Calculated properties

We ran DFT-LDA on Ga$_2$AlP$_3$ (I-4m2) and found that its volume is 20 Å³ per atom.

We ran r2SCAN meta-GGA on zinc blende MgS and found that its volume is 23 Å³ per atom. Experimentally, MgS (Fm-3m) has a volume of 17.61 Å³/atom (diffraction).

When cubic TaC is calculated with GGA-PBE, the volume is 11 Å³ per atom. Experimentally, it has a volume of 11.04 Å³/atom (diffraction).

We ran GGA-PBE on PbAs2Ta2O9 (I4/mmm) and found that its volume is 13 Å³ per atom.

When CuScSe$_2$ (I4$_1$/amd) is calculated with GGA-PBE, the volume is 20 Å³ per atom.

We ran WC on CaSnO$_2$Se (Amm2) (pressure: 10 GPa) and found that its volume is 16 Å³ per atom.

We ran MACE-MPA-0 (machine-learned potential) on NaLiS2 (P3m1) (P3m1 order with 75% unlike pairs) and found that its volume is 20 Å³ per atom.

We ran MACE-MPA-0 (machine-learned potential) on CoPtCu$_6$ (P-6m2) ((0001) in-plane biaxial strain of -1.5%) and found that its volume is 12 Å³ per atom.

We ran GGA-PBEsol on KTiOSe (Pmm2) ((100) in-plane biaxial strain of +1.5%) and found that its volume is 24 Å³ per atom.

When Cd2SnSiO6 (R3) is calculated with GGA-PBEsol, the volume is 12 Å³ per atom.

We ran MEAM (force field) on CoNi$_2$ (P-3m1) and found that its volume is 11 Å³ per atom.

When MgIrAs$_2$ (R3m) is calculated with PET-OMat-S (machine-learned potential), the volume is 24 Å³ per atom.

We ran PET-OMat-S (machine-learned potential) on KCaCO3F (P-6m2) and found that its volume is 15 Å³ per atom. In experiments on it, the volume is 14.32 Å³/atom (293 K, diffraction).

We ran r2SCAN meta-GGA on PbHgSSe (P4/mmm) and found that its volume is 25 Å³ per atom.

We ran MACE-MPA-0 (machine-learned potential) on RuCo$_3$Si$_4$ (R3) ((0001) in-plane biaxial strain of +2%) and found that its volume is 12 Å³ per atom.

When TaNbGa6 (P4/mmm) (+1.5% biaxial strain in the (001) plane) is calculated with PET-OMat-S (machine-learned potential), the volume is 16 Å³ per atom.